When O4SnTi [I-4m2] is calculated with DFT (PBEsol), the heat of formation is -2.36 eV atom⁻¹.
We ran DFT-LDA on Ga4HfTa [Pmmm] (remark: doubtful: it includes the strain energy of another functional's geometry) and found that its heat of formation is -0.16 eV atom⁻¹.
We ran MS2 on WTa3SeTe7 [Pm] (remark: doubtful: it includes the strain energy of another functional's geometry) and found that its heat of formation is -0.33 eV atom⁻¹.
We ran DFT (PBE) on B2NiTi2 [Cmcm] and found that its heat of formation is -0.70 eV atom⁻¹.
We ran revPBE on Co2PtNiAl4 [P4/mmm] (remark: doubtful: it includes the strain energy of another functional's geometry) and found that its heat of formation is -0.63 eV atom⁻¹.
When AlAs4Ga3InN [Cm] is calculated with MACE-MPA-0 (machine-learned potential), the heat of formation is -0.28 eV atom⁻¹.
When Ge2Sc2Te5 [P-3m1] is calculated with DFT-LDA, the heat of formation is -0.71 eV atom⁻¹.
When Ru3Co6Cu5 [P3m1] is calculated with DFT (PBEsol), the heat of formation is 0.15 eV atom⁻¹.
We ran r2SCAN meta-GGA on AlLiP2Pb [Pmmm] (remark: doubtful: it includes the strain energy of another functional's geometry) and found that its heat of formation is -0.08 eV atom⁻¹.
When Au2In [Amm2] is calculated with SCAN (remark: doubtful: it includes the strain energy of another functional's geometry), the heat of formation is -0.12 eV atom⁻¹.
When hexagonal molybdenum phosphide is calculated with PET-OMAD-S (machine-learned potential), the heat of formation is -0.76 eV atom⁻¹.
We ran DFT (PBE) on TaW [R-3m] and found that its heat of formation is 0.39 eV atom⁻¹.
When B32 InLi is calculated with r2SCAN meta-GGA, the heat of formation is -0.37 eV atom⁻¹.
We ran r2SCAN meta-GGA on GaInTe3 [P63/mmc] and found that its heat of formation is -0.18 eV atom⁻¹.
We ran r2SCAN meta-GGA on NiCu8Pt3 [I-4m2] (remark: doubtful: it includes the strain energy of another functional's geometry) and found that its heat of formation is -0.11 eV atom⁻¹.
We ran DFT-LDA on Ca2MgMoO6 [I4/m] (remark: doubtful: it includes the strain energy of another functional's geometry) and found that its heat of formation is -2.97 eV atom⁻¹.
When O3SnZn2 [P3m1] is calculated with SevenNet-0 (machine-learned potential), the heat of formation is -1.27 eV atom⁻¹.
Experiment gives RhAl (Pm-3m) a formation enthalpy of -1.102 eV/atom (powder, direct synthesis calorimetry). When B2 rhodium aluminide is calculated with r2SCAN meta-GGA, the heat of formation is -1.18 eV atom⁻¹.
When HfO6Sn2Zr [P4/mmm] is calculated with MACE-MPA-0 (machine-learned potential), the heat of formation is -2.50 eV atom⁻¹.
When Pb2SeTe [R-3m] is calculated with SevenNet-0 (machine-learned potential), the heat of formation is -0.51 eV atom⁻¹.
When Zr3Nb2N5 [R-3m] is calculated with DFT (PBEsol), the heat of formation is -1.66 eV atom⁻¹.
We ran PET-OMat-S (machine-learned potential) on PtFeNi2 [R3m] and found that its heat of formation is -0.01 eV atom⁻¹.
We ran DFT (PBEsol) on S2SeSn4Te [Pmmm] and found that its heat of formation is -0.36 eV atom⁻¹.
We ran DFT (PBE) on TiNb2CN2 [P-3m1] (remark: doubtful: it includes the strain energy of another functional's geometry) and found that its heat of formation is -1.11 eV atom⁻¹.